Calculated properties

* Hf2TiMoSi2 (P21/m): PBEsol bulk modulus B 173 GPa
* Ni₃Co₃ZrSi₆ (Cmm2): PBEsol ρ_calc 6.596 g/cm³, average nearest-neighbour interatomic distance 2.360 angstrom, unit-cell edge length a 4.875 angstrom, b 8.409 angstrom, c-axis lattice parameter 7.524 angstrom, avg. distance from Co to its 10 NNs 2.417 angstrom
* AlCuPt₄Co₂ (Cm): PET-OMat-S (machine-learned potential) (remark: without LO-TO splitting) top zone-centre optical mode 331 cm^-1
* VZrSb, (100) thin film, ≈8-Å-thick layer with the outermost Sb substituted by P, indices in the ordered crystal's lattice basis: r2SCAN (remark: doubtful: the cells may be in different spin or electronic states, so their differences needn't come from the stated change) electron work function 3.8 eV
* Ni₃Rh (Pm3̄m), (1 1 1) surface, 4.1 Å thick film: PBEsol magnetization M 0.8 μB per atom
* Ba3Sr5Ca2Zn2 (Imm2): r2SCAN ΔHf 0.0 eV atom⁻¹
* Zn₂CuPdBa₄ (P6̄m2), (112̄0) surface, 4.5 Å thick film: HSE06 electron work function 2.4 eV
* Ag₂Pd₃Y₃ (P6₃/mcm), (101̄1) surface, 6.6 Å thick film: PBEsol average nearest-neighbour interatomic distance 2.736 angstrom, slab thickness between the outermost nuclei 6.258 angstrom, shortest interatomic contact 2.653 angstrom
* TaAs (I4₁md), Ca replacing Ta, 1 of 18 replaced: r2SCAN unit-cell edge length a 3.464 angstrom, c-axis lattice parameter 11.77 angstrom, mean dopant-site bond length (CN = 6) 2.714 angstrom, lattice volume change on a per-atom basis 1.694 %
* EuMg₂, (101̄0) thin film, ~11 Å thick, outermost Eu replaced by Ca: HSE06 electron work function 3.0 eV
* Zn₃HgBeTe₅ (Imm2), (1 0 0) surface, 6.4 Å thick film: r2SCAN electron affinity χ 3.7 eV
* AlCaSi (I4₁md): r2SCAN density of states N(E) averaged over approximately EF ± 0.2 eV 0.326 states/eV per atom, G_Hill 47.04 GPa, E_VRH 113.6 GPa, elastic stiffness constant C11 117.3 GPa, elastic stiffness constant C12 25.09 GPa, elastic stiffness constant C13 35.50 GPa
* CuNi₃ (I4/mmm), neutral Ni-site vacancy (site 3 of 3), 32-atom supercell: PBEsol density of states N(E) averaged over approximately EF ± 0.4 eV 1.494 states/eV per atom, spin polarization around the Fermi energy -47.10 %, cell spin magnetic moment 11.56 μ_B, maximum atom-resolved spin moment 0.558 μ_B
* HgSr₂P₂ (Cmc2₁), Na replacing Sr (5-fold site), 5% Na-doped: r2SCAN+rVV10 theoretical largest spacing between adjacent energy levels near the Fermi level 0.738 eV, theoretical gap between the highest occupied and lowest unoccupied levels 0.000 eV
* NbMoSn2S8 (Pmm2), neutral S vacancy (next to 1 Nb and 2 Sn), 24-atom cell: r2SCAN+rVV10 average outward displacement of the defect's nearest neighbors -0.400 angstrom, largest displacement magnitude among host-lattice atoms 1.591 angstrom
* Sr₂ZnNBi (P2₁/m), Se replacing Bi, 1 of 6 replaced: LDA (remark: doubtful) cell spin magnetic moment 0.004 μ_B, maximum atom-resolved spin moment 0.000 μ_B
* WTa₁₀ (C2/m): r2SCAN+D3(BJ)-ATM theoretical band gap 0.0 eV
* TlCl₂Br (Cm): PET-OMat-S+D3(BJ) (machine-learned potential) volume 30 Å³/atom
* Ga₂O₃ (Pbcn), (1 0 0) surface, 3.7 Å thick film: PBEsol E_vac − E_VBM 6.7 eV
* cubic Laves phase Co₂Y, Sr replacing Y, 12.5% Sr-doped: optPBE-vdW density of states N(E) averaged over approximately EF ± 0.4 eV 1.262 states/eV per atom, spin polarization around the Fermi energy -41.91 %, cell spin magnetic moment 11.8 μ_B, maximum atom-resolved spin moment 0.905 μ_B
* IrMn₃ (Pm3̄m), neutral Mn-site vacancy, 32-atom supercell: r2SCAN (remark: doubtful: the cells may differ in a second way, such as a distortion that only some of them made, so their differences needn't come from the stated change) density of states N(E) averaged over approximately EF ± 0.4 eV 0.686 states/eV per atom, spin polarization around the Fermi energy -5.15 %
* NbTi₄HfN₆ (P3m1), neutral N-site vacancy (site 5 of 6), vs. pure elements, 48 atoms/cell: MACE-MPA-0 (machine-learned potential) E_form 1.8 eV
* H4NF (P-43m): r2SCAN bulk modulus B 55 GPa
* Ga₃RhCa₃Ge₂ (P6̄2m), (101̄0) surface, 17.8 Å thick film: optB88-vdW density of states N(E) averaged over approximately EF ± 0.2 eV 0.603 states/eV per atom
* In₅P₃As₂ (R3̄m), (112̄0) surface, 7.8 Å thick film: HSE06 theoretical band gap 0.0 eV [experiment: In5P3As2 (alloy, F-43m): band gap = 0.93 eV (film, 4 K, photoluminescence)]
* CrKO₂ (P6₃/mmc), (112̄0) surface, 7.6 Å thick film: PBEsol (remark: not the ground state) surface energy per unit area 1.0 J/m2
* HgNaRbF₆ (P312), neutral Rb self-interstitial, vs. pure elements, 27 atoms/cell: MS1 (remark: doubtful: it includes the strain energy of another functional's geometry) E_form -5.3 eV
* L12 Ni₃Mn (Pm3̄m), Zn replacing Mn, 1 of 8 replaced: r2SCAN substitution energy E_sub 0.4 eV
* Bi2Te3-type In2Te3 (R-3m), Sn substituting for In, 1 in 14: r2SCAN density of states N(E) averaged over approximately EF ± 0.4 eV 0.305 states/eV per atom
* Hf4S (P2/c), (001) surface, 8.6 Å film: LDA theoretical band gap 0.0 eV
* Al₄N₂PAs (P3m1), neutral Li interstitial defect, vs. pure elements, 32 atoms/cell: rev-vdW-DF2 (remark: doubtful: it includes the strain energy of another functional's geometry) E_form 0.7 eV
* ZnPt₅ (P4/mmm), (1 0 1) surface, 10.7 Å thick film: optB88-vdW electron work function 5.4 eV